According to GLLB-SC, MgGeN2 (R-3m) (+1.5% biaxial strain in the (0001) plane) (remark: doubtful) has a mean electron effective mass of 0.23 m_e.
At the rev-vdW-DF2 level, CuAu-ordered Ga0.5Al0.5As (P-4m2) shows a volume of 23.3 Å³/atom.
When Pb (Fm-3m) at ambient pressure is measured, the volume is 30.33 Å³/atom (diffraction). According to PET-OMAD-S (machine-learned potential), Pb (Fm-3m) (at 1 GPa) has a volume of 29.3 Å³/atom.
At the PBEsol level, B4C3 (R-3m) shows a shear modulus (Hill average) of 178.7 GPa, a Young's modulus (Hill average) of 447.0 GPa, an elastic constant C11 of 811.8 GPa, an elastic constant C12 of 150.9 GPa and an elastic constant C13 of 34.49 GPa.
As measured, NaH (Fm-3m) at ambient pressure has a volume of 14.53 Å³/atom (diffraction). At the PBE level, NaH (Fm-3m) (at 12 GPa) shows a volume of 10.5 Å³/atom.
In the lab, Mg (P63/mmc) shows a shear modulus of 17.3 GPa (A3, 298 K), a Young's modulus of 45 GPa (hexagonal), a C11 of 59.7 GPa (hexagonal, single crystal, 293 K, ultrasonic), a C12 of 25.9 GPa (hcp, single crystal, 298 K, adiabatic) and a C13 of 21.6 GPa (hexagonal, single crystal). At the LDA level, hcp Mg (P6_3/mmc) shows a density of states within about 0.2 eV of the Fermi level of 0.420 states/eV per atom, a shear modulus (Hill average) of 20.90 GPa, a Young's modulus (Hill average) of 53.37 GPa, an elastic constant C11 of 68.01 GPa, an elastic constant C12 of 27.75 GPa and an elastic constant C13 of 23.48 GPa.
According to PBEsol, ordered CdS0.5Se0.5 (P-4m2) has a bulk modulus of 57 GPa.
As measured, SiO2 (amorphous) has a band gap of 8.9 eV (approximate). At the PBEsol level, β-cristobalite SiO2 (I-42d) shows a calculated band gap of 5.78 eV.
According to PBE, Y2C (R-3m) (at 3 GPa) has a density of states within about 0.2 eV of the Fermi level of 0.910 states/eV per atom and a mean Fermi velocity of 2.321 10⁵ m/s.
According to r2SCAN, NbTi3N4 (P4/mmm) has a density of states within about 0.2 eV of the Fermi level of 0.410 states/eV per atom, a shear modulus (Hill average) of 183.6 GPa, a Young's modulus (Hill average) of 458.3 GPa, an elastic constant C11 of 528.7 GPa, an elastic constant C12 of 249.1 GPa and an elastic constant C13 of 129.3 GPa.
According to r2SCAN, D022 VAl3 (+4.5% uniaxial strain along [110], other dimensions held) has a mean Fermi velocity of 2.170 10⁵ m/s, an energy relative to the unstrained cell of 25.85 meV/atom and a uniaxial stress, positive in tension of 11.91 GPa.
Experimentally, NaI (Fm-3m) has a longitudinal speed of sound of 2.731 km/s (NaCl structure, polycrystal, derived from elastic constants and density, VRH average), a transverse speed of sound of 1.518 km/s (NaCl structure, polycrystal, derived from elastic constants and density, VRH average) and a Debye temperature of 164 K (calorimetric, near 0 K, from T^3 law). According to PBEsol, rock salt NaI has a longitudinal speed of sound in a polycrystal of 2.783 km/s, a transverse speed of sound in a polycrystal of 1.555 km/s and an elastic Debye temperature of 160.9 K.
At the PET-OMAD-S (machine-learned potential) level, TaV2B6 (R-3m) shows a transverse speed of sound in a polycrystal of 5.230 km/s and an elastic Debye temperature of 850.8 K.
In the lab, Rb2PtC2 (P-3m1) shows a = 5.369, c = 5.224 Å (diffraction). At the PBEsol level, Rb2PtC2 (P-3m1) shows a density of 5.035 g/cm³, a mean distance to the nearest neighbour of 2.156 Å, a lattice constant a of 5.350 Å, a lattice constant c of 5.189 Å and a mean distance from the Rb site to its 9 nearest neighbours of 3.372 Å.
At the MACE-MPA-0 (machine-learned potential) level, CaNi2Si2 (I4/mmm) shows a volume of 15.5 Å³/atom.
At the PBEsol level, CuAg2Sn (Fm-3m) shows a density of states within about 0.2 eV of the Fermi level of 0.216 states/eV per atom, a mean Fermi velocity of 11.90 10⁵ m/s, an elastic constant C11 of 95.77 GPa, an elastic constant C12 of 107.6 GPa and an elastic constant C44 of 42.79 GPa.